{"compound": "yttrium titanium germanide (YTiGe)", "space_group": "P4/nmm", "method": "GGA-PBEsol", "cell volume per atom [Å³/atom]": 20.3, "measured": "volume 20.85 Å³/atom (diffraction)"}
{"compound": "C10H7F2N3O", "space_group": "P-1", "system": "pressurized to 1 GPa", "method": "r2SCAN+rVV10", "cell volume per atom [Å³/atom]": 9.2, "measured": "C10H7F2N3O (P-1) at ambient pressure: volume 10.66 Å³/atom (294 K, diffraction)"}
{"compound": "calcium manganese chromium fluoride (Ca2MnCrF10)", "space_group": "P-1", "system": "pressurized to 6 GPa", "method": "HSE", "cell volume per atom [Å³/atom]": 12.6}
{"compound": "hafnium oxide (HfO3)", "space_group": "R-3m", "method": "MACE-MPA-0 (machine-learned potential)", "cell volume per atom [Å³/atom]": 17.4}
{"compound": "Fe10MnCo", "space_group": "P-1", "method": "GGA-PBEsol", "cell volume per atom [Å³/atom]": 10.9}
{"compound": "Ge2Si11C", "space_group": "Imm2", "method": "GGA-PBEsol", "cell volume per atom [Å³/atom]": 18.7}
{"compound": "ordered Zn0.4Hg0.6S0.2Se0.8", "space_group": "R3m", "method": "MACE-MPA-0 (machine-learned potential)", "cell volume per atom [Å³/atom]": 27.1}
{"compound": "fluorite-type Al2Pt", "system": "-1% [111] uniaxial strain", "method": "EAM (force field)", "cell volume per atom [Å³/atom]": 16.9, "measured": "unstrained Al2Pt (Fm-3m): volume 17.20 Å³/atom (diffraction)"}
{"compound": "rubidium magnesium calcium fluoride (Rb2MgCaF6)", "space_group": "Fm-3m", "method": "r²SCAN", "cell volume per atom [Å³/atom]": 15.2}
{"compound": "Y2ScZn6Al6", "space_group": "Fmmm", "system": "-1.2% uniaxial strain along [001]", "method": "r²SCAN", "cell volume per atom [Å³/atom]": 17.7}
{"compound": "Cu2SnSeS2", "space_group": "C2/m", "method": "PET-OMat-S (machine-learned potential)", "remark": "doubtful: it relaxed to a cell whose proportions differ from the given one's by over 8%", "cell volume per atom [Å³/atom]": 21.7}
{"compound": "silver indium antimonide (Ag3InSb2)", "space_group": "Cmcm", "method": "GGA-PBEsol", "cell volume per atom [Å³/atom]": 22.7}